Calculated properties

| crystal | space group | case | experimental value | method | cell volume per atom [Å3/atom] |
|---|---|---|---|---|---|
| Na2Ba2UO2S4 | P-1, No. 2 | uniaxial strain ε = +1.2% along [001] | unstrained Na2Ba2UO2S4 (P-1): volume = 22.92 Å³/atom (100 K, diffraction) | r²SCAN | 23.5 |
| Ca3CuN2O | P4/mmm | - | - | r2SCAN+D3(BJ) | 14.6 |